* C14H8Se2 (space group Pbca): rVV10 average volume per atom 11.3 Å3/atom [observed: volume = 11.95 Å³/atom (293 K, diffraction)]
* Fe10SnSi (space group C2/m): DFT (PBEsol) average volume per atom 11.5 Å3/atom
* Pd3InSn2 (space group P-6m2, No. 187): PET-OMAD-S (machine-learned potential) average volume per atom 19.9 Å3/atom
* AgCu4NiBi2 (space group Pm, No. 6): DFT-LDA average volume per atom 15.8 Å3/atom
* IrF4 (space group Fdd2), at 7.5 GPa: CHGNet 0.3.0 (machine-learned potential) average volume per atom 11.5 Å3/atom
* C8H8Br4 (space group P2_1/c, No. 14), biaxial ε∥ = +2.25%, (001) plane: HSE06+D3 average volume per atom 14.2 Å3/atom [observed: unstrained C8H8Br4 (P21/c): volume = 13.40 Å³/atom (173 K, diffraction)]
* Sb2AsS2 (space group C2/m, No. 12), biaxial ε∥ = +3%, (100) plane: DFT-LDA average volume per atom 23.7 Å3/atom [observed: unstrained Sb2AsS2 (C2/m): volume = 24.04 Å³/atom (diffraction)]
* NbTa5Mo6 (space group Immm, No. 71), at p = 3 GPa: DFT (r2SCAN) average volume per atom 16.4 Å3/atom
* KScRu2O6 (space group P4/mmm), at 6 GPa: DFT (r2SCAN) average volume per atom 11.2 Å3/atom
* ScNi2Al5 (space group Immm, No. 71): MACE-MPA-0 (machine-learned potential) average volume per atom 15.7 Å3/atom
* SnAg3Au3In5 (space group P3m1, No. 156): hybrid DFT (HSE06) average volume per atom 22.9 Å3/atom
* Zr3Ti3Ga2 (space group P-6m2, No. 187): DFT (r2SCAN) average volume per atom 18.5 Å3/atom
* CaInSb (space group P6_3/mmc, No. 194), at p = 2 GPa: MACE-MPA-0 (machine-learned potential) average volume per atom 27.7 Å3/atom
* CdMgSe2 (space group Cmc2_1, No. 36): DFT (PBEsol) average volume per atom 25.3 Å3/atom
* TaAl (space group Pm-3m, No. 221): PET-OMat-S (machine-learned potential) average volume per atom 16.7 Å3/atom
* L12 Ni3Sn (space group Pm-3m), -0.5% biaxial strain in the (001) plane: DFT (r2SCAN) average volume per atom 12.5 Å3/atom [observed: unstrained Ni3Sn (Pm-3m): volume = 13.03 Å³/atom (diffraction)]
* aluminum titanate (Al2TiO5) (space group Pnnm, No. 58): SevenNet-0+D3(BJ) (machine-learned potential) average volume per atom 11.8 Å3/atom
* C22H14N2 (space group P2_1/c, No. 14), at p = 1.5 GPa: r²SCAN+D3(BJ) average volume per atom 8.4 Å3/atom [observed: C22H14N2 (P21/c) at ambient pressure: volume = 9.59 Å³/atom (293 K, diffraction)]
* tantalum arsenide (TaAs) (space group I4_1md, No. 109): HSEsol average volume per atom 16.8 Å3/atom
* C20H8N2S4 (space group P2_1, No. 4), at p = 6 GPa: optPBE-vdW average volume per atom 9.8 Å3/atom [observed: C20H8N2S4 (P21) at ambient pressure: volume = 12.16 Å³/atom (298 K, diffraction)]
* RhNiCu3Al5 (space group P4mm, No. 99), biaxial ε∥ = -2%, (100) plane: DFT (r2SCAN) average volume per atom 12.6 Å3/atom
* vanadium diarsenide (VAs2) (space group I4/mmm, No. 139): r²SCAN+D3(BJ) average volume per atom 14.9 Å3/atom
* RbInI4O12 (space group C2): DFT (PBEsol) average volume per atom 17.1 Å3/atom
* Nb2S2SeTe (space group Pm, No. 6): r²SCAN+rVV10 average volume per atom 22.5 Å3/atom
* ZrMnO4 (space group P2_1/c, No. 14), at p = 6 GPa: DFT (r2SCAN) average volume per atom 10.7 Å3/atom
* C5H10N2Te2 (space group C2/c, No. 15), at p = 4 GPa: rVV10 average volume per atom 9.2 Å3/atom
* InAl5PAs5 (space group P3m1, No. 156): DFT (PBEsol) average volume per atom 23.3 Å3/atom
* Zr2Sc4FeAs2 (space group Amm2): DFT (PBEsol) average volume per atom 19.0 Å3/atom
* BaPbRhGe2 (space group I4mm, No. 107): DFT (PBEsol) average volume per atom 23.1 Å3/atom
* VSiC2 (space group P3m1, No. 156), uniaxial [11-20] strain of -0.5%: DFT (r2SCAN) average volume per atom 10.9 Å3/atom
* Tl2CuNiCl6 (space group P-3m1, No. 164): DFT (r2SCAN) average volume per atom 23.9 Å3/atom
* Ta2IrAl3 (space group P63/mmc): PET-MAD-S 1.6 (machine-learned potential) average volume per atom 15.3 Å3/atom